Task: estimate the DFT-PBEsol result for tetragonal MnSn4TeSe4 (I4/m).
Answer: largest spin moment on one atom 4.190 μB and energy of mixing from MnSn4Te5 and MnSn4Se5 in the I4 structure 10.02 meV/atom

Q: What does PBEsol+U give for tetragonal Ba2CuWO6 (I4/mmm)?
A: The largest spin moment on one atom is 0.719 μB.

Task: estimate the r²SCAN0 result for neutral hydrogen in an interstitial position in monoclinic Cs5F4Cl (C2/m) (30 atoms per supercell).
Answer: largest spin moment on one atom 0.027 μB

Q: What does r²SCAN+D3(BJ)-ATM give for rhombohedral Ca4IrO6 (R-3c)?
A: The largest spin moment on one atom is 0.508 μB.
Experiment gives Ca4IrO6 (R-3c) an ordered moment of 0.42 μB (for Ir, taking the moments' arrangement from a calculation, at 4 K, by neutron diffraction, on a powder).

Q: What does r²SCAN+D3(BJ) give for trigonal K2IrF6 (P-3m1)?
A: The largest spin moment on one atom is 0.603 μB.

Q: What does HSE12 give for the (010) surface of M-type GdTaO4 (C2/c) (16.5 Å film)?
A: The largest spin moment on one atom is 6.944 μB.

Task: estimate the N12 result for orthorhombic CoTeO3 (Pnma) (remark: not the ground state).
Answer: largest spin moment on one atom 2.488 μB

Task: estimate the AM05 result for a tetragonal Mn3Ni(1 0 0) slab (I4/mmm) (film thickness 3.5 Å).
Answer: largest spin moment on one atom 4.133 μB

Task: estimate the r²SCAN-L result for cubic Mg3VO4 (Pm-3m).
Answer: largest spin moment on one atom 2.513 μB

Task: estimate the DFT-HSE06 result for Gd2S3 (Pnma).
Answer: largest spin moment on one atom 7.015 μB

Task: estimate the HISS result for a hexagonal CuAuO2(10-10) slab (P63/mmc) (film thickness 10.3 Å).
Answer: largest spin moment on one atom 0.532 μB

Task: estimate the DFT-r2SCAN result for WMo2VTe8 (P3m1).
Answer: largest spin moment on one atom 1.239 μB

Task: estimate the DFT-r2SCAN result for triclinic Rb12Zn6PTe11 (P1).
Answer: largest spin moment on one atom 0.447 μB

Q: What does DFT (LDA) give for trigonal Ba2NiF6 (P-3m1)?
A: The largest spin moment on one atom is 1.640 μB.
As measured, Ba2NiF6 (tetragonal, I4/mmm) has an ordered moment of 1.9 μB (for Ni, 4.2 K).

Task: estimate the DFT-HSE06 result for a rhombohedral MgMn2F6(0001) slab (R-3) (film thickness 5.1 Å).
Answer: largest spin moment on one atom 4.486 μB

Task: estimate the LDA+U result for NpOI (P4/nmm).
Answer: largest spin moment on one atom 3.386 μB